At the DFT-HSE06 level, Ba2Pb4HfO8 (barium lead hafnium oxide) [I4/mmm, No. 139] shows a ΔHf of -1.91 eV per atom.
At the DFT-PBEsol level, GeSi2 [P3m1] shows a ΔHf of 0.01 eV per atom.
At the PET-OMat-S (machine-learned potential) level, TiMnPt2 [P4/mmm] shows a ΔHf of -0.74 eV per atom.
At the DFT-HSE06 level, Rb2PtBrCl2I [Amm2, No. 38] shows a ΔHf of -1.38 eV per atom.
At the vdW-DF-cx level, CaPb2O5 (calcium lead oxide) [C2/c, No. 15] (remark: doubtful: it includes the strain energy of another functional's geometry) shows a ΔHf of -1.49 eV per atom.
According to DFT-HSE06, Ti5Al4 [P63/mcm] has a ΔHf of -0.38 eV per atom.
At the SG4 level, La2AgPb [Fm-3m] shows a ΔHf of -0.44 eV per atom.
According to DFT (LDA), ScTi3Bi2P2 (scandium titanium bismuth phosphide) [P3m1, No. 156] has a ΔHf of -0.94 eV per atom.
At the DFT-r2SCAN level, Cd2Zn2Se3Te [C2, No. 5] shows a ΔHf of -0.73 eV per atom.
According to r2SCAN+SOC, Hf2VGe2 (hafnium vanadium germanide) [P4/mbm, No. 127] has a ΔHf of -0.64 eV per atom.
At the MS0 level, Sr2FeCuP2 (strontium iron copper phosphide) [P-6m2, No. 187] (remark: not the ground state; doubtful: the cell isn't fully relaxed) shows a ΔHf of -0.69 eV per atom.
At the DFT-r2SCAN level, WGaBr6 (tungsten gallium bromide) [F-43m, No. 216] shows a ΔHf of -0.63 eV per atom.
At the MS2 level, VCl3 (vanadium chloride) [C2/m, No. 12] (remark: doubtful: it includes the strain energy of another functional's geometry) shows a ΔHf of -1.50 eV per atom. When VCl3 (R-3) is measured, the formation enthalpy is -580.8 kJ/mol (298 K, standard value quoted from the CRC Handbook).
According to DFT-r2SCAN, Ca4Ir2RuPtN4 [Fmmm] has a ΔHf of -0.77 eV per atom.
At the MS-PBEl level, Pd2GeS6 [C2/m, No. 12] (remark: doubtful: it includes the strain energy of another functional's geometry) shows a ΔHf of -0.18 eV per atom.
At the DFT-PBEsol level, intermetallic HfZrCu2Ga2 [P-6m2, No. 187] (ordered P-6m2 structure with 25% unlike-atom pairs) shows a ΔHf of -0.46 eV per atom.